Simulation summary

Calculations on cubic MgZrPd2 intermetallic (Fm-3m) with RPA@r2SCAN yield an energy of formation of -0.70 eV/atom.
With MN12-SX, we obtain for orthorhombic benzene (C6H6) a calculated smallest direct gap of 5.458 eV. As measured, it has an optical gap of 4.7 eV (lowest singlet exciton).
With DFT (PBEsol), we obtain for trigonal ZnCdSeTe (P3m1) (remark: doubtful: the k-mesh, or the interpolation on it, may be too coarse) a static permittivity of 11.2.
Calculations on hexagonal FeIrAs (iron iridium arsenide) (P-62m) (at the lattice parameters of FeCoAs) with PBEsol+SOC yield a density of states within about 0.2 eV of the Fermi level of 0.330 states/eV per atom, a largest spin moment on one atom of 1.965 μB and a largest orbital moment on one atom, in size of 0.013 μB.
Calculations on rhombohedral Mg2Zn2SSe3 (R3m) with r2SCAN meta-GGA yield a density of 3.956 g/cm³, a mean distance to the nearest neighbour of 2.462 Å, a lattice constant a of 4.043 Å, a lattice constant c of 39.88 Å and a mean distance from the Mg site to its 4 nearest neighbours of 2.517 Å.
With M05-2X, we obtain for caesium silver bismuth chloride double perovskite (Fm-3m) a calculated smallest direct gap of 6.561 eV.
With PBEsol+D3(BJ), we obtain for rhombohedral C3H12AlN (R3m) a calculated smallest direct gap of 5.343 eV.
Calculations on Mg3HgZn4Se8 (P3m1) (-3% biaxial strain in the (0001) plane) with HSE06 hybrid DFT yield a calculated band gap of 1.45 eV.
Calculations on scheelite hafnium germanate (-1.2% isotropic strain within the (110) plane) with HSE06 hybrid DFT yield a calculated band gap of 6.22 eV.
With DFT (PBEsol), we obtain for tetragonal ScRhGeAl4 (P4/mmm) a lowest optical phonon at the zone centre (negative if imaginary) of 128.7 cm⁻¹.
Calculations on V2Pt3 (Immm) (at 4.5 GPa) with BEEF-vdW yield a volume of 14.4 Å³/atom.
Calculations on hexagonal InGaO3 (P63/mmc) with DFT (PBEsol) yield a volume of 11.6 Å³/atom. Experiment gives it a volume of 11.42 Å³/atom (diffraction).
Calculations on TaMoSi2C4 (P3m1) with r2SCAN meta-GGA yield a volume of 11.8 Å³/atom.
Calculations on AgInTe2 (I-42d) (+0.5% biaxial strain in the (100) plane) with HSE06 hybrid DFT yield a volume of 34.3 Å³/atom. Experiment gives unstrained AgInTe2 (I-42d) a volume of 33.02 Å³/atom (diffraction).
Calculations on Hf3ZnO (Cmcm) with PET-OMat-S (machine-learned potential) yield a volume of 16.3 Å³/atom.
Calculations on rhombohedral La2NiCdO6 (lanthanum nickel cadmium oxide) (R-3) with DFT-LDA (remark: doubtful) yield a hole mass (harmonic mean over directions) of 3.348 m_e.
With DFT (PBEsol), we obtain for tetragonal La2PdCu intermetallic (P4/mmm) an energy of formation of -0.38 eV/atom.
Calculations on tetragonal La3Cr2N6 (lanthanum chromium nitride) (I4/mmm) (↑↓↑↓ spin stacking of (110) planes) with AM05 yield a calculated band gap of 0.00 eV.
Calculations on Zn3Bi2 (P-3m1) with MACE-MPA-0 (machine-learned potential) yield an elastic constant C44 of 15.33 GPa, a Poisson's ratio (Hill average) of 0.375, a longitudinal speed of sound in a polycrystal of 2.683 km/s, a transverse speed of sound in a polycrystal of 1.200 km/s and an elastic Debye temperature of 138.2 K.
With SCAN, we obtain for tetragonal Sr2PtPd3Ga4 intermetallic (P-4m2) a density of states within about 0.2 eV of the Fermi level of 0.554 states/eV per atom.
With r2SCAN meta-GGA, we obtain for ilmenite zinc tin trioxide a calculated band gap of 2.16 eV. In experiments on it, the band gap is 3.7 eV (powder, optical absorption).
With DFT-LDA, we obtain for WSiC2 (R3m) (+1.6% uniaxial strain along [1-100]) a calculated band gap of 0.00 eV.
With DFT-LDA, we obtain for orthorhombic Ta7In intermetallic (Cmmm) (under an applied pressure of 9 GPa) a density of states within about 0.2 eV of the Fermi level of 0.761 states/eV per atom.
Calculations on La2CrIr3P4 (P-4m2) with LDA+SOC yield a net moment of 0.24 μB/atom.